formula & space group & case & functional & remark & result & measured \\
\hline
B2 OsTi & No. 221 & (110) face, 10.8 Å film & PBE & doubtful: it includes the strain energy of another functional's geometry & γ_surf 2.88 J/m2 & - \\
tetragonal manganese distannide & No. 140 & (101) face, 6.2 Å film & r²SCAN & doubtful: it includes the strain energy of another functional's geometry & γ_surf 0.64 J/m2 & - \\
tetragonal GeAlAsSe & No. 123 & (110) face, 13.7 Å film & PBE & - & average distance from each atom to its closest neighbor 2.638 Å; height difference between the highest and lowest nuclei in the film 11.13 Å; shortest interatomic distance 2.531 Å & - \\
orthorhombic NbTa2Ge6 & No. 21 & aluminum incorporated on the germanium sublattice (next to 5 Ge, 3 Nb and 2 Ta), 1 in 24 & PBE & - & N(E) within ~0.4 eV of EF 0.344 states/eV per atom & - \\
trigonal CdPb2S2Se & No. 156 & neutral sulfur vacancy (next to 3 Cd and 3 Pb), 24-atom cell & PBE & - & mean radial displacement of the defect's first coordination shell (positive outward) 0.005 Å; maximum change in position of a host atom 0.195 Å & - \\
TiBr2Cl2 & P2 & - & vdW-DF-cx & - & ΔEf -1.75 eV per atom & - \\
rhombohedral alumina & No. 148 & neutral aluminum vacancy (site 2 of 3), 40-atom cell, Al-rich & PBE & - & ΔEf 12.22 eV & - \\
A15 trivanadium silicide & - & hafnium incorporated on the vanadium sublattice, 1 in 24 & PBEsol & - & N(E) within ~0.4 eV of EF 1.231 states/eV per atom & - \\
orthorhombic Ba2OI2 & No. 72 & - & PBE & - & conduction-band effective mass 0.56 m₀ & - \\
Co4GeSi3 & R3 & Ni substituting for Co (next to 6 Co, 1 Ge and 6 Si), 6.25% Ni & PBEsol & - & calculated ε(lowest unoccupied) − ε(highest occupied) 0.000 eV & - \\
rhombohedral AlAg & No. 166 & (10-10) face, 5.9 Å film & PBEsol & - & N(E) within ~0.2 eV of EF 0.356 states/eV per atom & - \\
MnP-type nickel monosilicide & No. 62 & - & PBEsol & - & N(E) within ~0.2 eV of EF 0.262 states/eV per atom & - \\
orthorhombic ZrHfN2 & No. 51 & - & LAK & doubtful: it includes the strain energy of another functional's geometry & ΔEf -1.78 eV per atom & - \\
In2AlNSb2 & P3m1 & neutral In vacancy (4-fold site), 24-atom cell, from the pure elements & LAK & doubtful: it includes the strain energy of another functional's geometry & ΔEf 0.18 eV & - \\
cubic tellurium & No. 221 & (111) face, 7.3 Å film & LDA & - & γ_surf 0.73 J/m2 & - \\
orthorhombic PtCoGe2 & No. 31 & - & MACE-MPA-0 (machine-learned potential) & without LO-TO splitting & highest-frequency Γ mode without LO–TO splitting 261 cm^-1 & - \\
tetragonal silver indium selenide & - & - & r2SCAN+rVV10 & - & C44 16.34 GPa; VRH Poisson's ratio 0.396; polycrystalline longitudinal elastic wave velocity vl 3.510 km s⁻¹; transverse acoustic velocity vT in polycrystalline form 1.459 km s⁻¹; Debye temperature derived from elastic moduli 162.6 K & longitudinal speed of sound 3.296 km/s (tetragonal chalcopyrite, ceramic, ultrasonic resonance interference), transverse speed of sound 1.515 km/s (tetragonal chalcopyrite, ceramic, ultrasonic resonance interference), Debye temperature 138 K (chalcopyrite, single crystal) \\
MoPt2 & Immm & - & SevenNet-l3i5 (machine-learned potential) & - & mean atomic volume 15.5 Å³/atom & volume 15.06 Å³/atom (diffraction) \\
Zn4SeS3 & Cm & - & Stillinger-Weber (force field) & - & mean atomic volume 20.7 Å³/atom & - \\
tetragonal Ca3BN3 & No. 123 & (110) face, 12.6 Å film & PBE & - & conduction band minimum below the vacuum level 2.03 eV & - \\
orthorhombic nickel germanide & - & (010) face, 5.2 Å film & r²SCAN & - & average distance from each atom to its closest neighbor 2.304 Å; height difference between the highest and lowest nuclei in the film 3.325 Å; shortest interatomic distance 2.300 Å & - \\
trigonal magnesium silicon nitride & No. 156 & carbon incorporated on the nitrogen sublattice (3-fold site), 1 in 18 & AM05 & doubtful: it includes the strain energy of another functional's geometry & substitution energy 2.56 eV & - \\
orthorhombic Ni3PtSi4 & No. 26 & neutral nickel-on-silicon antisite defect (site 3 of 4), 32-atom cell, from the pure elements & PET-OMat-S (machine-learned potential) & - & ΔEf 0.93 eV & - \\
monoclinic Hf5CP3N & No. 8 & - & LAK & doubtful: it includes the strain energy of another functional's geometry & formation energy referenced to the I4/m phases of Hf5CN4 and Hf5CP4 122.9 meV atom⁻¹ & - \\
tetragonal germanium dioxide & No. 141 & (001) face, 11.4 Å film & PBE+D3 & - & work function Φ 6.87 eV & GeO2 (rutile, P42/mnm): work function 5.5 eV \\
CdSbS2Br & C2/m & Si substituting for Sb, 25% Si & r²SCAN & - & net spin magnetic moment per cell 1 Bohr magnetons; max. atomic spin moment ms 0.268 Bohr magnetons & - \\
orthorhombic AlGaSb2 & No. 26 & (010) face, 15.0 Å film & SevenNet-l3i5 (machine-learned potential) & - & γ_surf 0.45 J/m2 & - \\
body-centered tetragonal indium & - & (001) face, 4.6 Å film & PBEsol & doubtful: it includes the strain energy of another functional's geometry & γ_surf 0.59 J/m2 & In (I4/mmm): mean surface energy 0.674 J/m² (high temperature, near melting point) \\
monoclinic aluminum phosphate & No. 4 & (001) face, 4.5 Å film & HSE06 & - & calculated band gap Eg 7.31 eV & bulk AlPO4 (phase not stated): optical gap 8.1 eV \\
α-tin & No. 227 & substitutional gallium, 1 in 32 & PBEsol & - & cell length a 6.504 Å; doped-site bond distance d_avg, averaged over the 4 nearest neighbours 2.650 Å; change in cell volume per atom -1.516 % & - \\
monoclinic Sn4S6TeSe & No. 6 & - & r²SCAN & doubtful: it includes the strain energy of another functional's geometry & formation energy referenced to the P21/m phases of Sn2S3Se and Sn2S3Te -0.553 meV atom⁻¹ & - \\
D022 vanadium trialuminide & No. 139 & (100) face, 7.5 Å film & r²SCAN & doubtful & work function Φ 4.58 eV & - \\